Pb3Yb2SnTe6 (space group P3m1) by r2SCAN+rVV10 -> volume per atom 32.9 Å^3/atom
Sc2Ge (space group Pnma) by r2SCAN -> net magnetic moment μ 0.62 μB per atom
CoSc2P (space group Amm2) by r2SCAN -> formation enthalpy -0.96 eV per atom
Ti3ScO6 (space group Ia-3), u: 4.3, double counting: following, bands: r2scan, kelvin: 600 by r2SCAN+DMFT at 600 K with U = 4.3 eV -> DMFT magnetic-ion character of the band-edge states (lesser of the two edge values, 0 if there is no gap or a broad band defines it) 0.00 %
TaAgS3 (space group Cmcm) by r2SCAN+rVV10 -> volume per atom 18.4 Å^3/atom; vs experiment: volume = 18.39 Å³/atom (diffraction)
In3Na (space group Pnma), (1 0 0) slab by r2SCAN -> E_surf 0.40 J m-2
lead manganite (space group Fd-3m) by r2SCAN+U+rVV10 -> formation enthalpy -1.53 eV per atom
InTiC (space group Pmmn) by r2SCAN -> formation enthalpy -0.64 eV per atom
FeCoB (space group Fmmm) by PBEsol -> volume per atom 8.5 Å^3/atom
Co2GaF7 (space group P21/c) by r2SCAN+U -> crystallographic density D_x 4.63 g/cm3, energy relative to the most stable decomposition products 27 meV per atom
AlSc2FeO6 (space group P31m), (10-10) slab by r2SCAN+U -> E_surf 1.33 J m-2
Bi2InPd8 (space group Immm) by PBEsol+DMFT at 600 K with a fixed double counting, paramagnetic -> gap in the paramagnetic DMFT spectral function 0.0 eV, DMFT mass renormalization 1.00, γ_DMFT per f.u. 8.7 mJ/(mol K²), largest equal-time local moment ⟨m_z²⟩^(1/2) from dynamical mean-field theory (DMFT) 0.67 Bohr magnetons, maximum single-axis long-lived local moment of the paramagnetic phase from DMFT 0.00 Bohr magnetons
alpha-ErLiO2 by HSE06 (remark: 4f moments left out) -> net magnetic moment μ 0.00 μB per atom
AlIn2CoO6 (space group Amm2) by r2SCAN (remark: the magnetic order is undecided) -> net magnetic moment μ 0.00 μB per atom
FeTa2WO6F6 (space group R-3) by r2SCAN+U+rVV10 (remark: the magnetic order is undecided) -> largest site-resolved magnetic moment 3.47 Bohr magnetons, μ_0M_s 0.21 T, energy change from FM to the most stable non-FM ordering 0.0 meV per magnetic atom
VSr3Sb3 (space group P21/c) by r2SCAN -> net magnetic moment μ 0.29 μB per atom